hexagonal NiS, (0001) in-plane biaxial strain of +3.6%, no out-of-plane cell relaxation / MACE-MPA-0 (machine-learned potential) / strain energy 28.21 meV atom⁻¹ / ⟨σ∥⟩ (tension positive) 8.605 GPa
ilmenite-type CaSnO3, pressurized to 12 GPa / PBEsol / calculated min. direct gap 3.730 eV
Ba3Si6N2O12 (space group P-3), -2% axial strain in the [1-100] direction / PBEsol (remark: doubtful) / mh* (harmonic average over directions) 1.845 m0
Co3Cu4Pt (space group P3m1), +2.4% equibiaxial strain in (0001) / PBEsol / net magnetization 0.61 Bohr magnetons per atom
SnC (space group P3m1) / revPBE / mh* (harmonic average over directions) 0.195 m0
Se (space group P3121) / PBEsol+D3 / lowest ω_opt(Γ) (< 0 if imaginary) 130.9 cm^-1
ordered PbGeSe1.5Te1.5 (space group Cm), uniaxial [010] strain of +4.5%, laterally clamped / PBE / DOS near EF (about ±0.2 eV) 0.547 states/eV per atom
MgPbO2 (space group P4/nmm) / PBE / mh* (harmonic average over directions) 0.807 m0 / GH 24.59 GPa / VRH Young's modulus 60.60 GPa / ν (Hill average) 0.232
TaS2, two-dimensional structure, biaxial in-plane strain ε = +2% / CHGNet 0.3.0 (machine-learned potential) (remark: without LO-TO splitting) / highest-frequency Γ mode without LO–TO splitting 345 cm^-1
CuGeP2 (space group I-42d) / PBE / volumetric mass density 4.263 g/cm^3 / mean nearest-neighbour distance 2.300 angstrom / a 5.390 angstrom / lattice parameter c 10.63 angstrom / avg. NN distance at the Ge site (4 neighbors) 2.371 angstrom
ordered SrZr0.5Ti0.5O3 (space group P4/mcc) / HSE03 / calculated band gap Eg 3.80 eV
MgHg3Zn2S6 (space group P3m1), on the lattice of CdHg3Zn2S6 / PBE / calculated band gap Eg 0.32 eV
4H-SiC (space group P63mc), -1.6% biaxial strain in the (11-20) plane / PBE+rVV10L / mh* (harmonic average over directions) 0.590 m0; vs lab value: unstrained SiC (4H, P63mc): hole mass 1 m_e (300 K)
ordered In0.875Al0.125N (space group Pm), +1% equibiaxial strain in (001) / r²SCAN / strain energy 2.263 meV atom⁻¹ / ⟨σ∥⟩ (tension positive) 2.639 GPa
ordered Hf0.5Zr0.25Ti0.25N (space group Cm), -1.5% equibiaxial strain in (010) / PET-OMAD-S (machine-learned potential) / strain energy 7.254 meV atom⁻¹ / ⟨σ∥⟩ (tension positive) -7.277 GPa
HfSn2Te3S2Se, two-dimensional structure, biaxial in-plane strain ε = -0.5% / PBE / work function φ 5.43 eV
θ-Ni2Si (space group P63/mmc) / r²SCAN / a 3.871 angstrom / lattice parameter c 4.927 angstrom / volumetric mass density 7.557 g/cm^3 / mean nearest-neighbour distance 2.311 angstrom; vs lab value: a = 3.836, c = 4.948 Å (diffraction), density 7.91 g/cm³ (θ, hexagonal, high-temperature)
ordered ZrGe0.5Si0.5O4 (space group Cmm2) / B3LYP / calculated band gap Eg 4.61 eV
L12 ScPt3 (space group Pm-3m) / r²SCAN / bulk modulus B0 220 GPa
Ba3Co2Ge4O14 (space group C2) / PBE+U / largest local spin magnetic moment μ_spin 3.040 μB
Li2BiNbO6 (space group R3) / LAK / calculated band gap Eg 2.05 eV
Ba2NbTiO6 (space group P4/mmm) / PBEsol / calculated band gap Eg 0.00 eV
GaSe, sheet, -1.5% uniaxial strain in its plane, at right angles to a shortest lattice vector / PBE+D3 / strain energy 1.594 meV atom⁻¹ / uniaxial membrane stress (negative in compression) -1.097 N/m
Si3C2 (space group Cm), -0.8% axial strain in the [010] direction / PBE / DOS near EF (about ±0.2 eV) 0.152 states/eV per atom / strain energy 0.758 meV atom⁻¹ / uniaxial stress (tension positive) -2.119 GPa
TiWN2 (space group P-6m2) / PBE / cell volume per atom 9.9 Å^3/atom
PtCu3 (space group Pm-3m) / PW91 / DOS near EF (about ±0.2 eV) 0.443 states/eV per atom
B7N6P (space group I-4m2), +1.5% equibiaxial strain in (001) / PBEsol / out-of-plane strain ε⊥ for the (001) orientation -0.913 %
ordered W0.25Mo0.75Se0.5Te1.5 (space group Pm), -1% equibiaxial strain in (001) / rev-vdW-DF2 / a 5.955 angstrom / cell parameter along the b axis 3.443 angstrom / lattice parameter c 13.96 angstrom / volumetric mass density 8.093 g/cm^3 / mean nearest-neighbour distance 2.633 angstrom / shortest center-to-vertex distance in the Se coordination polyhedron 2.538 angstrom
K2CuSb (space group Cmcm), -2% biaxial strain in the (001) plane / r²SCAN / electron effective mass 0.45 m0
B2NSb (space group P-6m2) / r²SCAN (remark: doubtful: it includes the strain energy of another functional's geometry) / enthalpy of formation 1.62 eV per atom
Ta2MoHg (space group Fm-3m) / LDA (remark: without LO-TO splitting) / highest-frequency Γ mode without LO–TO splitting 189 cm^-1
cuprite Cu2O, uniaxial [001] strain of +1.5%, laterally clamped / PBE (remark: without LO-TO splitting) / highest-frequency Γ mode without LO–TO splitting 606 cm^-1; vs lab value: unstrained Cu2O (cuprite, Pn-3m): highest zone-centre phonon 605 cm⁻¹ (single crystal, infrared reflectance with Kramers-Kronig transformation)